1. Hf₂TiSb in Cmcm: a learned potential, on a structure that the potential relaxed and DFT didn't MLIP-relaxed volume (no DFT relaxation) 21.05 Å3/atom, energy of formation ΔE_f from a machine-learned interatomic potential at the geometry optimized with that potential rather than DFT -0.331 eV atom⁻¹, ΔE_MLIP vs. competing phases (MLIP-relaxed, not DFT-relaxed) 149 meV/atom
2. LaBi₃S₆ in P2₁/c: a learned potential, on a structure that the potential relaxed and DFT didn't MLIP-relaxed volume (no DFT relaxation) 24.99 Å3/atom, energy of formation ΔE_f from a machine-learned interatomic potential at the geometry optimized with that potential rather than DFT -0.858 eV atom⁻¹, ΔE_MLIP vs. competing phases (MLIP-relaxed, not DFT-relaxed) 5 meV/atom
3. CaY3H12 in P-6m2: a learned potential, on a structure that the potential relaxed and DFT didn't MLIP-relaxed volume (no DFT relaxation) 9.64 Å3/atom, energy of formation ΔE_f from a machine-learned interatomic potential at the geometry optimized with that potential rather than DFT -0.497 eV atom⁻¹, ΔE_MLIP vs. competing phases (MLIP-relaxed, not DFT-relaxed) 137 meV/atom
4. B2O3 in C2: a learned potential, on a structure that the potential relaxed and DFT didn't MLIP-relaxed volume (no DFT relaxation) 12.02 Å3/atom, energy of formation ΔE_f from a machine-learned interatomic potential at the geometry optimized with that potential rather than DFT -2.643 eV atom⁻¹, ΔE_MLIP vs. competing phases (MLIP-relaxed, not DFT-relaxed) 43 meV/atom; vs observed: B2O3 (P3121): volume 9.05 Å³/atom (diffraction); B2O3 (α (hexagonal), P3121): formation enthalpy -1272.8 kJ/mol (single crystal)
5. ZnPtTeO₆ in P312: a learned potential, on a structure that the potential relaxed and DFT didn't MLIP-relaxed volume (no DFT relaxation) 11.10 Å3/atom, energy of formation ΔE_f from a machine-learned interatomic potential at the geometry optimized with that potential rather than DFT -1.119 eV atom⁻¹, ΔE_MLIP vs. competing phases (MLIP-relaxed, not DFT-relaxed) -12 meV/atom
6. Sn₂Re₆Se₁₁ in R3̄c: a learned potential, on a structure that the potential relaxed and DFT didn't MLIP-relaxed volume (no DFT relaxation) 21.72 Å3/atom, energy of formation ΔE_f from a machine-learned interatomic potential at the geometry optimized with that potential rather than DFT -0.404 eV atom⁻¹, ΔE_MLIP vs. competing phases (MLIP-relaxed, not DFT-relaxed) 25 meV/atom
7. BaGa₄B₅ in P4/mmm: a learned potential, on a structure that the potential relaxed and DFT didn't MLIP-relaxed volume (no DFT relaxation) 14.26 Å3/atom, energy of formation ΔE_f from a machine-learned interatomic potential at the geometry optimized with that potential rather than DFT -0.294 eV atom⁻¹, ΔE_MLIP vs. competing phases (MLIP-relaxed, not DFT-relaxed) 32 meV/atom
8. antimony trioxide in Cc: a learned potential, on a structure that the potential relaxed and DFT didn't MLIP-relaxed volume (no DFT relaxation) 16.29 Å3/atom, energy of formation ΔE_f from a machine-learned interatomic potential at the geometry optimized with that potential rather than DFT -1.460 eV atom⁻¹, ΔE_MLIP vs. competing phases (MLIP-relaxed, not DFT-relaxed) 27 meV/atom; vs observed: Sb2O3 (Fd-3m): volume 17.17 Å³/atom (diffraction); Sb2O3 (phase not stated): formation enthalpy -164.9 kcal/mol, or -1.43 eV/atom (298 K)
9. LiPd₂Ge in Cmmm: a learned potential, on a structure that the potential relaxed and DFT didn't MLIP-relaxed volume (no DFT relaxation) 13.95 Å3/atom, energy of formation ΔE_f from a machine-learned interatomic potential at the geometry optimized with that potential rather than DFT -0.505 eV atom⁻¹, ΔE_MLIP vs. competing phases (MLIP-relaxed, not DFT-relaxed) 139 meV/atom
10. AlTi₄N₃H₂ in R3̄m: a learned potential, on a structure that the potential relaxed and DFT didn't MLIP-relaxed volume (no DFT relaxation) 9.51 Å3/atom, energy of formation ΔE_f from a machine-learned interatomic potential at the geometry optimized with that potential rather than DFT -1.151 eV atom⁻¹, ΔE_MLIP vs. competing phases (MLIP-relaxed, not DFT-relaxed) 126 meV/atom
11. Li₃BaCu₂Al₂ in R3̄m: a learned potential, on a structure that the potential relaxed and DFT didn't MLIP-relaxed volume (no DFT relaxation) 20.12 Å3/atom, energy of formation ΔE_f from a machine-learned interatomic potential at the geometry optimized with that potential rather than DFT -0.057 eV atom⁻¹, ΔE_MLIP vs. competing phases (MLIP-relaxed, not DFT-relaxed) 109 meV/atom
12. TmIr₃Al₂ in P6₃/mmc: a learned potential, on a structure that the potential relaxed and DFT didn't MLIP-relaxed volume (no DFT relaxation) 15.89 Å3/atom, energy of formation ΔE_f from a machine-learned interatomic potential at the geometry optimized with that potential rather than DFT -0.827 eV atom⁻¹, ΔE_MLIP vs. competing phases (MLIP-relaxed, not DFT-relaxed) 154 meV/atom
13. Zr₃Pd₂C in P4₁32: a learned potential, on a structure that the potential relaxed and DFT didn't MLIP-relaxed volume (no DFT relaxation) 16.42 Å3/atom, energy of formation ΔE_f from a machine-learned interatomic potential at the geometry optimized with that potential rather than DFT -0.598 eV atom⁻¹, ΔE_MLIP vs. competing phases (MLIP-relaxed, not DFT-relaxed) 220 meV/atom
14. Na₂Sn₂O₅ in Cmcm: a learned potential, on a structure that the potential relaxed and DFT didn't MLIP-relaxed volume (no DFT relaxation) 12.15 Å3/atom, energy of formation ΔE_f from a machine-learned interatomic potential at the geometry optimized with that potential rather than DFT -1.973 eV atom⁻¹, ΔE_MLIP vs. competing phases (MLIP-relaxed, not DFT-relaxed) 37 meV/atom
15. NH₅GaBr₃ in P2₁3: a learned potential, on a structure that the potential relaxed and DFT didn't MLIP-relaxed volume (no DFT relaxation) 20.46 Å3/atom, energy of formation ΔE_f from a machine-learned interatomic potential at the geometry optimized with that potential rather than DFT -0.603 eV atom⁻¹, ΔE_MLIP vs. competing phases (MLIP-relaxed, not DFT-relaxed) 8 meV/atom
16. Li₄CN₂F₂ in P1̄: a learned potential, on a structure that the potential relaxed and DFT didn't MLIP-relaxed volume (no DFT relaxation) 10.52 Å3/atom, energy of formation ΔE_f from a machine-learned interatomic potential at the geometry optimized with that potential rather than DFT -1.761 eV atom⁻¹, ΔE_MLIP vs. competing phases (MLIP-relaxed, not DFT-relaxed) 67 meV/atom